DFT results

formula; symmetry; case; measured; theory; remark; highest zone-center phonon frequency [cm-1]
zinc blende AgI; -; (001)-plane biaxial strain: +1.5%; AgI (P63mc): highest zone-centre phonon = 112 cm⁻¹ (nanostructure, Raman scattering); PBE; without LO-TO splitting; 89
Ge1 Hf1 O4; I4_1/a; +2.25% [110] uniaxial strain; -; SevenNet-0 (machine-learned potential); without LO-TO splitting; 723
Nb2 O8 Ti1 V1; Cmm2; -; -; PET-OMat-S (machine-learned potential); without LO-TO splitting; 752
CdHgAsCl; P3m1; -; -; optB88-vdW; without LO-TO splitting; 188